Simulation summary

Ca₆Sn₂NF [Fm3̄m] by optB88-vdW (remark: doubtful: the gap is so narrow that the bands may be crossed or inverted) -> calculated band gap 0.13 eV
Cd₅SeTe₄ [I4̄] by HSE06 -> calculated band gap 1.42 eV [lab value: Cd5SeTe4 (alloy, F-43m): band gap = 1.43 eV (photoluminescence)]
Sr₂CeO₄ (100) [Pbam], thickness t = 6.1 Å by sX-LDA -> calculated band gap 2.85 eV
AsO₂ [Pnma], two-dimensional (2D) nanosheet, 2 monolayers by HSEsol -> calculated band gap 5.31 eV
Sr₂TiSnO₆ [Fm3̄m] by HSE06 -> calculated band gap 4.81 eV
RuIr₃ (112̄0) [R3̄m], thickness t = 6.7 Å by LDA -> calculated band gap 0.00 eV
InAl2P2Sb [P3m1] by r2SCAN-L (remark: doubtful: so small a gap may close between the k-points) -> calculated band gap 0.03 eV
RbNbAsO₅Cl [P4/nmm] by HSE03 -> calculated band gap 4.65 eV
BaHfSe₃ (001) [Cmcm], thickness t = 7.8 Å by HSE06 -> calculated band gap 1.89 eV
Y₃GeTe₂ (010) [C2/m], thickness t = 12.7 Å by HSE06 -> calculated band gap 0.00 eV
Pd₂AuCu₂, thin film exposing the (001) face, approximately 9 Å in thickness, {110}-oriented in the parent tetragonal frame, platinum in place of the outermost palladium by HSEsol -> calculated band gap 0.00 eV
Ag4Cu [Cmcm] by LDA -> calculated band gap 0.00 eV
Nb₄N₅ (100) [I4/m], thickness t = 3.4 Å by HISS+SOC -> calculated band gap 0.00 eV
low-temperature orthorhombic NaCN [Pmmn] by r2SCAN -> calculated band gap 5.67 eV
La₂Fe₂CSi₂ [C2/m] by HISS -> calculated band gap 0.00 eV
PtPd₂Au [R3̄m] by HSE06 -> calculated band gap 0.00 eV
Au₃In₄Sn₂ (100) [I4̄m2], thickness t = 4.6 Å by HSE06 -> calculated band gap 0.00 eV
PtPS (001) [P2₁3], thickness t = 5.8 Å by sX-LDA -> calculated band gap 0.00 eV
Ti₃Nb₃GeSi₂ (101̄0) [P6̄2m], thickness t = 11.8 Å by HSE06 -> calculated band gap 0.00 eV
Ir₂AuSi₂ (101) [I4/mmm], thickness t = 10.4 Å by BEEF-vdW -> calculated band gap 0.00 eV
La2ZnPtO6 [R-3], (11-20) surface, 5.7 Å film by r2SCAN -> calculated band gap 0.74 eV
MgRhPdZn [F4̄3m] by HISS+SOC -> calculated band gap 0.00 eV
Be₂Zn₃SSe₄ (010) [Cm], thickness t = 3.8 Å by HSE06 -> calculated band gap 4.02 eV
InMnI₃ (110) [C2/m], thickness t = 8.5 Å by HSE06 (remark: not the ground state) -> calculated band gap 2.87 eV